DFT results

La-Y-Cu compound La3YCu4 (space group P4/mmm) by r2SCAN meta-GGA → absorption of a small sphere in water (400 to 700 nm) 22 μm²/μm³, absorption of a small sphere in water (700 to 1350 nm) 7.5 μm²/μm³
zirconium nickel phosphide Zr6NiP2 (space group P-62m) by r2SCAN meta-GGA → unscreened plasma energy of free electrons 3.15 eV, least unscreened plasma energy over polarisations 2.25 eV, lowest plasmon 17.95 eV, sunlight absorbed by an opaque piece 42 %, daylight through a 10 nm film 22 %, width of hyperbolic range 0.00 eV
silver nickel gallium fluoride Ag2NiGaF8 (space group P2/m) by r2SCAN+U → energy of formation -2.04 eV per atom
Ni-Ir-Cu-Ga compound NiIrCuGa (space group Pmmm) by r2SCAN meta-GGA → field gradient Vzz (Ni) -2.50 ×10²¹ V/m², field gradient's asymmetry (Ni) 0.46, quadrupole coupling size (Ni) 9.80 MHz, highest NQR line (Ni) 5.07 MHz, field gradient Vzz (Cu) -2.41 ×10²¹ V/m², field gradient's asymmetry (Cu) 0.72
calcium vanadium oxide CaV4O8 (space group C2/m) by r2SCAN+U → electron mass (along a) 2.1 m_e, electron mass (along b) 2.8 m_e
lanthanum silver selenide La2AgSe (space group Cmcm) by r2SCAN+rVV10 → states at the Fermi level per eV per atom of its element (La 5d) 0.92, states at the Fermi level per eV per atom of its element (La 4f) 0.12, states at the Fermi level per eV per atom of its element (Ag 4d) 0.051, states at the Fermi level per eV per atom of its element (Se 4p) 0.078
Cu-In-Ga compound CuInGa (space group Pmmm) by r2SCAN meta-GGA → absorption of a small sphere in water (400 to 700 nm) 7.9 μm²/μm³, absorption of a small sphere in water (700 to 1350 nm) 3.2 μm²/μm³
C30H30CoF6N6O2 (space group P-1) by r2SCAN+rVV10 → volume 9.5 Å³ per atom [experiment: volume 10.44 Å³/atom (293 K, diffraction)]